Calculated properties

AlInScN₃ [P3m1], (0001) in-plane biaxial strain of +2%, no out-of-plane cell relaxation | RS-DDH | calculated bandgap energy: 2.69 eV
Na2LaO6I [R-3], -2% biaxial strain in the (11-20) plane | HSE06 | calculated bandgap energy: 4.44 eV
TiRh₂Mn [Fm3̄m], in the MnRh₂Ga lattice | PBEsol+DMFT | calculated bandgap energy: 0.00 eV
HfBi₂MgO₆ [R3], [112̄0], [0001] shear strain component = +4.5% | HSE06 (remark: doubtful: the k-points may have missed a band edge, or a crossing of bands) | calculated bandgap energy: 4.37 eV
MnGa4 [Im-3m], +2% biaxial strain in the (111) plane | HSE06 | calculated bandgap energy: 0.00 eV; vs experiment: unstrained MnGa4 (Im-3m): band gap = 0 eV (a metal, no gap)
WSi₃C₄ [Amm2], -3% biaxial strain parallel to (001) | HSE06 | calculated bandgap energy: 0.00 eV
InSc₂YN₄ [Pmmm] | HSE06 | calculated bandgap energy: 1.68 eV
RhTa [P4/nmm] | MS-PBEl | calculated bandgap energy: 0.00 eV; vs experiment: RhTa (phase not stated): band gap = 0 eV (a metal, no gap)
fluorosulfuryl azide (N₃SO₂F) [Cc] | LDA | calculated bandgap energy: 4.25 eV
Al₅In₂Sb₇ [R3m] | optB88-vdW | calculated bandgap energy: 0.68 eV
Al₂TiIn₃Sb₆ [Pmm2] | HISS (remark: doubtful) | calculated bandgap energy: 1.14 eV
ordered Mg₀.₆Zn₀.₄Se [I4̄m2] | M05 | calculated bandgap energy: 4.15 eV
Ga₂Au₂Y [I4/mmm] | optB88-vdW | calculated bandgap energy: 0.00 eV
Sb₂SO₆ [C2/c] | HSE06 | calculated bandgap energy: 4.38 eV
sodium hexafluoroniobate (NaNbF₆) [Fm3̄m] | evGW0@PBEsol | calculated bandgap energy: 11.43 eV
Sn3Ge3S3TeSe2 [Cm] | CAM-B3LYP | calculated bandgap energy: 2.79 eV
Cu2GaAlO4 [Pnnm] | optB88-vdW | calculated bandgap energy: 1.62 eV; vs experiment: CuAl0.5Ga0.5O2 (alloy, R-3m): band gap = 2.84 eV (optical absorption)
La4Al2O [I4/mmm] | HSE06 | calculated bandgap energy: 0.00 eV
Pb3SnS4 [Amm2], -0.8% biaxial strain in the (001) plane | HSE06 | calculated bandgap energy: 1.14 eV
Zr2Ti3Ir [R-3m] | HISS | calculated bandgap energy: 0.00 eV
kesterite Cu2ZnSnSe4 [I-4], +1.5% shear strain between [110] and [001] | r²SCAN (remark: doubtful: the gap is so narrow that the bands may be crossed or inverted) | calculated bandgap energy: 0.06 eV; vs experiment: unstrained Cu2ZnSnSe4 (kesterite, I-4): band gap = 1.0 eV (approximate value)
NbTaLi₂O₆ [P1] | LDA | calculated bandgap energy: 3.77 eV
zircon-type scandium vanadate [I4₁/amd], under an applied pressure of 8 GPa | HSE06 | calculated bandgap energy: 4.31 eV; vs experiment: ScVO4 (I41/amd) at ambient pressure: optical gap = 3.49 eV (77 K, lowest band of the luminescence excitation spectrum)
ordered Ba₀.₅Sr₀.₅Te [R3̄m] | r2SCAN+D3(BJ)-ATM | calculated bandgap energy: 2.00 eV